When CrRh3O6 in P2/c is calculated with r²SCAN+U, the formation enthalpy is -1.32 eV per atom.
When SnS3 in P3_121 is calculated with r²SCAN+rVV10, the magnetic moment is 0.00 Bohr magnetons per atom.
We ran r²SCAN linear response on Mn3CoPd2 in P4/mmm (transition: Curie) and found that its linear-response mean-field estimate of the Curie point is 1217 K and its Weiss temperature from linear-response exchange parameters is 507 K.
We ran AFQMC on cohesion (with the RPA's size correction) on AgAuS in P21/m and found that its cohesive energy from auxiliary-field quantum Monte Carlo is 3.18 eV per atom and its correlation share of E_coh is 58 %.
We ran r²SCAN+rVV10 on AgAuCF6 in P-1 and found that its formation enthalpy is -1.54 eV per atom.
When ZrO(CO3) (zirconium oxycarbonate) in P2_1/c is calculated with r²SCAN+rVV10, the mean atomic volume is 12.2 Å^3/atom.
When LaMnF6 in P2_1/c is calculated with r²SCAN+U, the ρ_calc is 4.65 g/cm^3 and the energy relative to the most stable decomposition products is 37 meV per atom.
In the lab, NbC0.5 (alloy, orthorhombic) shows a band gap of 0 eV (a metal, no gap). We ran r2SCAN meta-GGA on Nb2C in P-3m1 (no spin) and found that its calculated bandgap is 0.00 eV.
When Ti5VCrBi in Pmm2 is calculated with r2SCAN meta-GGA, the bulk modulus is 105 GPa.
When CrRhSn2 in Amm2 is calculated with r2SCAN meta-GGA, the ρ_calc is 8.05 g/cm^3, the energy relative to the most stable decomposition products is 120 meV per atom, the cohesive energy (E_coh) is 4.05 eV per atom and the electronic density of states at the Fermi level N(E_F) is 0.38 per eV per atom.
We ran r2SCAN meta-GGA on Co3Ni4Pt in Pmmm and found that its magnetic moment is 1.17 Bohr magnetons per atom.
When Nb2Cu2Be15 in R-3m is calculated with r2SCAN meta-GGA, the ρ_calc is 4.24 g/cm^3, the energy relative to the most stable decomposition products is 1 meV per atom, the cohesive energy (E_coh) is 4.30 eV per atom and the electronic density of states at the Fermi level N(E_F) is 0.21 per eV per atom.
We ran r²SCAN+rVV10 on CsRb2TlAt4 in R-3m and found that its calculated bandgap is 3.18 eV.
When GeS3 in Pnma is calculated with r²SCAN+rVV10, the mean atomic volume is 27.1 Å^3/atom.
When the (10-10) face of low-pressure magnesium boronitride is calculated with r2SCAN meta-GGA, the ionisation energy is 3.78 eV.
When tetragonal Pt2MnGa is calculated with r2SCAN meta-GGA, the bulk modulus is 191 GPa.
We ran r²SCAN+rVV10 on AuSb2Xe2F12 in P-1 and found that its largest site-resolved magnetic moment is 0.50 Bohr magnetons, its J_s is 0.00 T and its ferromagnetic stabilization energy relative to the lowest competing magnetic order is -1 meV per magnetic atom.
We ran r²SCAN+U on CaMn2F6 in I4/mmm and found that its magnetic moment is 0.00 Bohr magnetons per atom.
We ran r2SCAN meta-GGA on AgBiCd2S4 in Cmmm and found that its formation enthalpy is -0.51 eV per atom.
Measurements on CeO2 (Fm-3m) find a bulk modulus of 204 GPa (fluorite, 300 K). We ran r2SCAN meta-GGA on ceria (ceric oxide) in Fm-3m and found that its bulk modulus is 192 GPa.
When In3P2 in Cm is calculated with r²SCAN+rVV10, the mean atomic volume is 26.1 Å^3/atom.
We ran r2SCAN meta-GGA on Mn3InAl5 in P4/nmm and found that its largest site-resolved magnetic moment is 3.47 Bohr magnetons, its J_s is 0.00 T, its absolute spin polarisation at the Fermi level is 0.00 % and its ferromagnetic stabilization energy relative to the lowest competing magnetic order is -60 meV per magnetic atom.
We ran r²SCAN+rVV10 on Fe2CH4S3 in Cmcm and found that its mean atomic volume is 15.2 Å^3/atom.
We ran r2SCAN meta-GGA on TiNbNi2 in P2_1/c and found that its ρ_calc is 7.83 g/cm^3, its energy relative to the most stable decomposition products is 17 meV per atom, its cohesive energy (E_coh) is 5.42 eV per atom and its electronic density of states at the Fermi level N(E_F) is 0.90 per eV per atom.